Simulation summary

Q: What does r2SCAN meta-GGA give for Sn₂Al₂PdIrY₃ [Amm2]?
A: The DOS at the Fermi level (SOC included) is 0.41 per eV per atom.

Task: estimate the r2SCAN meta-GGA result for Ga₃Rh₄Ni [Pmmm].
Answer: magnetization 0.19 T and spin polarization at E_F -46 %

Task: estimate the r2SCAN+rVV10 result for ZnRe2O8·4H2O [P-1].
Answer: energy above hull (E_hull) 0.0 meV/atom, E_coh 4.47 eV per atom, theoretical density 4.21 g/cm3 and heat of formation with spin-orbit effects included -1.397 eV per atom
Measurements on Zn(ReO4)2(H2O)4 (phase not stated) find a density of 3.75 g/cm³.

Task: estimate the r2SCAN meta-GGA result for EuLiAsS₃ [P2₁/c].
Answer: average volume per atom 22 A^3/atom
Experiment gives it a volume of 21.55 Å³/atom (100 K, diffraction).

Task: estimate the r2SCAN+U result for InCu₂K₃F₉ [C2/m].
Answer: ΔE_f -2.5 eV per atom

Q: What does r2SCAN meta-GGA give for La2PtAgGe4 [Amm2]?
A: The ħω_p (intraband, unscreened) is 3.22 eV, the minimum unscreened ħω_p over polarizations is 2.52 eV, the position of the lowest plasmon resonance is 13.24 eV, the −ε′/ε″ (633 nm) is 0.03, the opaque-surface solar absorptance α_sol is 43 % and the light transmittance τ_v of a 10 nm layer is 27 %.

Task: estimate the r2SCAN shifted to the HSE06 gap result for RuYCaSrO₆ [Pc].
Answer: n (λ = 589 nm, E nearly ⊥ bc) 2.32, index of refraction at 589 nm for light polarized 3° from the c-axis 2.35 and refractive index for 589 nm light polarised parallel to the b-axis 2.36

Task: estimate the r2SCAN+rVV10 result for In₂BeCl₄ [I4̄2m].
Answer: computed VBM–CBM gap 0.3 eV

Task: estimate the r2SCAN meta-GGA result for AlPd₂Sc₂ [C2/c].
Answer: Drude plasma energy ħΩ_p 3.20 eV, rms electron group velocity at E_F 3.51 ×10⁵ m/s, resistivity–mean free path product (ρλ) 18.0 ×10⁻¹⁶ Ω m², minimum plasma frequency 2.38 eV, highest plasma frequency ω_p in any direction 3.89 eV and figure of merit ρλ along the optimal transport axis 12.5 ×10⁻¹⁶ Ω m²

Q: What does r2SCAN+rVV10 give for VTaTe₃ [C2/m]?
A: The slope of ln(magnetic moment) vs. ln(volume) is 2.04 and the bulk modulus −V(∂P/∂V) is 30.0 GPa.

Task: estimate the r2SCAN meta-GGA result for RhCoY₂C [P4/mmm].
Answer: average volume per atom 17 A^3/atom

Task: estimate the r2SCAN meta-GGA result for Ag₃Pt₅ [Amm2].
Answer: Drude plasma energy ħΩ_p 4.77 eV, rms electron group velocity at E_F 4.01 ×10⁵ m/s, resistivity–mean free path product (ρλ) 10.3 ×10⁻¹⁶ Ω m², minimum plasma frequency 3.96 eV, highest plasma frequency ω_p in any direction 6.01 eV and figure of merit ρλ along the optimal transport axis 6.68 ×10⁻¹⁶ Ω m²

Q: What does r2SCAN meta-GGA give for Rh₄Sc [I4/m]?
A: The NN Rh–Rh separation is 2.64 Å and the first-neighbor distance r(Sc–Rh) is 2.72 Å.

Q: What does r2SCAN+rVV10 give for C7H7MnN7O [Cc]?
A: The elastic constant C11 is 32.3 GPa, the elastic constant C12 is 12.3 GPa, the elastic constant C13 is 20.5 GPa, the elastic constant C22 is 23.0 GPa, the elastic constant C23 is 8.2 GPa and the elastic constant C33 is 27.5 GPa.

Task: estimate the r2SCAN meta-GGA result for Co3Zn22 [C2/m].
Answer: product of resistivity and electron mean free path along the least favourable axis 18.3 ×10⁻¹⁶ Ω m²

Q: What does r2SCAN meta-GGA give for Al₈Ru [I4/mmm]?
A: The interband imaginary permittivity ε″ at 0.5 eV is 142, the interband imaginary permittivity ε″ at 0.75 eV is 109, the interband imaginary permittivity ε″ at 1 eV is 65, the interband imaginary permittivity ε″ at 1.25 eV is 44, the interband imaginary permittivity ε″ at 1.5 eV is 35 and the interband imaginary permittivity ε″ at 2 eV is 29.

Q: What does r2SCAN+rVV10 give for Y3CTe2 [C2/c]?
A: The mean Bader basin volume V_Bader of Y is 16.2 Å³, the mean Bader basin volume V_Bader of C is 24.4 Å³ and the mean Bader basin volume V_Bader of Te is 38.0 Å³.

Task: estimate the r2SCAN meta-GGA result for Ru₂ZnO₆ [P4₂/mnm].
Answer: energy above hull (E_hull) 0.0 meV/atom, E_coh 4.65 eV per atom and theoretical density 6.31 g/cm3

Q: What does HSE06 hybrid DFT give for NiBa₂Te₄O₁₀Cl₂ [P1̄]?
A: The computed E_g^dir is 4.56 eV and the computed electronic band gap E_g with SOC included is 4.49 eV.

Q: What does r2SCAN+rVV10 give for InBa₂SbAs [P2₁/m]?
A: The magnitude of C_Q(Sb) is 227 MHz, the frequency of the uppermost Sb NQR line is 63.5 MHz, the EFG tensor eigenvalue V_zz for As is 16.5 ×10²¹ V/m², the η_Q(As) is 0.39, the magnitude of C_Q(As) is 124 MHz and the frequency of the uppermost As NQR line is 63.5 MHz.

Q: What does r2SCAN meta-GGA give for Mo₅W₂Nb₅ [C2/m]?
A: The 4d-projected electron count per Nb site in the occupied bands is 4.2, the occupied Nb 4d band center relative to the Fermi level is -2.17 eV, the 5d-projected electron count per W site in the occupied bands is 4.9, the occupied W 5d band center relative to the Fermi level is -2.31 eV, the 4d-projected electron count per Mo site in the occupied bands is 5.2 and the occupied Mo 4d band center relative to the Fermi level is -2.34 eV.

Task: estimate the r2SCAN meta-GGA result for AgZnGa5 [C2/c].
Answer: Ag 4d projected DOS at the Fermi level (states/eV per Ag atom) 0.063, Zn 3d projected DOS at the Fermi level (states/eV per Zn atom) 0.011, Ga 4s projected DOS at the Fermi level (states/eV per Ga atom) 0.094 and Ga 4p projected DOS at the Fermi level (states/eV per Ga atom) 0.30

Task: estimate the r2SCAN meta-GGA result for Sn₂MnY [Pbam].
Answer: average volume per atom 23 A^3/atom

Task: estimate the r2SCAN meta-GGA result for lithium disilicate [Pbcn].
Answer: E(VB) − E(VB−1) 0.00 eV

Q: What does r2SCAN meta-GGA give for Ba2Zn3Al5 [P-4m2]?
A: The CIELAB lightness is 81, the a* coordinate in CIELAB color space is 0.00, the b* value is 1 and the chroma C* is 1.

Task: estimate the r2SCAN meta-GGA result for Zn₂Ni₅Si [I4/mmm].
Answer: modulus of rigidity 74.9 GPa, Young's modulus of elasticity 199 GPa, Poisson ratio (ν) 0.33, theoretical density 8.52 g/cm3, bulk modulus −V(∂P/∂V) 195 GPa and A^U 2.0

Q: What does r2SCAN meta-GGA give for AuPt₄Pu [F4̄3m]?
A: The DOS at the Fermi level (SOC included) is 0.52 per eV per atom.

Task: estimate the r2SCAN+U result for CeBaI₂Br₂ [C2/c].
Answer: ΔE_f -2.1 eV per atom

Q: What does r2SCAN meta-GGA give for Ga₂Sr₂SiO₇ [P2₁]?
A: The K/G is 2.06, the longitudinal sound velocity is 6.04 km/s, the sound velocity v_T (shear mode) is 3.28 km/s, the Debye velocity is 3.66 km/s, the θ_Debye is 451 K and the amorphous limit of the lattice thermal conductivity is 1.2 W m⁻¹ K⁻¹.

Task: estimate the r2SCAN meta-GGA result for InAu₆Zr₂ [C2/m].
Answer: 400–700 nm absorption cross section per volume of a sphere in water in the small-particle limit 13 μm²/μm³ and 700–1350 nm absorption cross section per volume of a sphere in water in the small-particle limit 4.7 μm²/μm³

Task: estimate the r2SCAN meta-GGA result for SnAgY [P6̄2m].
Answer: first-neighbor distance r(Ag–Sn) 2.84 Å and first-neighbor distance r(Y–Sn) 3.14 Å

Task: estimate the r2SCAN meta-GGA result for Ga₃Pt₄PdCa₂ [P4̄m2].
Answer: ΔE_f -0.9 eV per atom